Crystal & Space group & Case & Method & Calculated band gap [eV] & observed \\
\hline
MgIn2 & Cm & (010) surface, 6.7 Å film & HSEsol & 0.00 & - \\
Zr2S3Se & C2/m & - & HSE06+D3 & 1.41 & - \\
MnPt$_{3}$ & P6$_{3}$/mmc & (0001) surface plane, 6.8 Å thick film & HSE06 & 0.00 & - \\
SrCu$_{2}$SiS$_{4}$ & I$\bar{4}$2m & (100) surface plane, 15.3 Å thick film & LDA & 1.54 & bulk SrCu2SiS4 (P3121): band gap 3.04 eV (powder, 295 K, diffuse reflectance) \\
K$_{2}$MgH$_{3}$F & Immm & (001) surface plane, 13.3 Å thick film & HSE06 & 3.72 & - \\
Ti8SnGeN4O2 & Imm2 & - & HSEsol & 0.00 & - \\
CsPbCl$_{2}$Br & P4/mbm & (101) surface plane, 9.4 Å thick film & r²SCAN+D3(BJ) & 3.61 & bulk CsPbCl2Br (alloy, Pnma): band gap 2.88 eV \\
In$_{2}$PBi & I$\bar{4}$2d & (110) surface plane, 8.9 Å thick film & HISS+SOC & 1.15 & - \\
Ir$_{2}$Ni$_{3}$Pt$_{9}$Ag$_{2}$ & I4/mmm & - & PBEsol+DMFT & 0.00 & - \\
ScPt5Ge & P4/mmm & - & HSE06 & 0.00 & - \\
Nb$_{2}$WS$_{5}$Se & Cm & atomically thin sheet, 1 layer thick & HSE06+D3(BJ) & 0.00 & - \\
Ir$_{3}$Ni$_{7}$ & C2/m & - & r2SCAN & 0.00 & - \\
Ti$_{3}$AlO & Cmcm & (110) surface plane, 8.7 Å thick film & HSEsol & 0.00 & - \\
Ti$_{2}$V$_{2}$CN$_{3}$ & R$\bar{3}$m & (11$\bar{2}$0) surface plane, 5.9 Å thick film & LDA & 0.00 & - \\
SrGeN$_{2}$ & P2$_{1}$/c & - & optB88-vdW & 2.76 & - \\
InAl2NP2 & Imm2 & (100) surface, 9.4 Å film & LDA & 1.29 & - \\